Calculated properties

monoclinic YLaSi2O7 (C2, No. 5) / MS2 / theoretical minimum direct band gap 5.058 eV
SrIn2TiO6 (R32), on the lattice of SrLa2TiO6 / BLYP / theoretical minimum direct band gap 0.616 eV
Pb3S2Te (I4/mmm) / HSE03 / theoretical minimum direct band gap 0.278 eV
tetragonal ScInGaN3 (I4mm, No. 107) / LDA / theoretical minimum direct band gap 0.936 eV
orthorhombic InSc2N3 (Immm, No. 71), on the lattice of YSc2N3 / GGA-PBEsol / theoretical minimum direct band gap 1.566 eV
triclinic SiGe3N4O2 (P1, No. 1), +1.6% uniaxial strain along [010], other dimensions held / PBE+D3(BJ) / theoretical minimum direct band gap 2.912 eV
tetragonal BaTaNO2 (P4/mmm, No. 123) / r²SCAN / theoretical minimum direct band gap 0.715 eV
ZnIn2S4 (Fd-3m), +0.8% uniaxial strain along [111] / LDA / theoretical minimum direct band gap 1.378 eV; vs expt.: unstrained ZnIn2S4 (hexagonal, P63mc): band gap = 2.4 eV (powder, UV-vis diffuse reflectance)
w-BN (P63mc, No. 186), +0.5% uniaxial strain along [0001] / GGA-PBEsol / theoretical minimum direct band gap 8.200 eV; vs expt.: BN (hexagonal (h-BN), P63/mmc): smallest direct gap = 6.45 eV (film, doped, 300 K, photocurrent excitation spectroscopy)
cubic La4ZnAs4O (P-43m, No. 215), +3% biaxial strain in the (001) plane, other dimensions held / r2SCAN+rVV10 / theoretical minimum direct band gap 0.286 eV
AgInI2 (I4/mcm), +2% biaxial strain in the (110) plane, other dimensions held / HSE06@PBE / theoretical minimum direct band gap 1.481 eV
chalcopyrite ZnSiAs2 (I-42d) / HSE06@PBE / theoretical minimum direct band gap 1.755 eV; vs expt.: smallest direct gap = 2.13 eV (300 K, A transition, electroreflectance)
Li2SrTaNbO7 (I4mm), -3% uniaxial strain along [001] / HSE06@PBE / theoretical minimum direct band gap 3.971 eV
orthorhombic CsAgO (Cmcm, No. 63) / HSE / theoretical minimum direct band gap 2.541 eV
Lu2O3 (P-3m1) / PW91 / theoretical minimum direct band gap 4.289 eV; vs expt.: Lu2O3 (Ia-3): band gap = 5.5 eV
trigonal Ga2AlP3 (P3m1, No. 156) / GW (G₀W₀@PBE) / theoretical minimum direct band gap 2.764 eV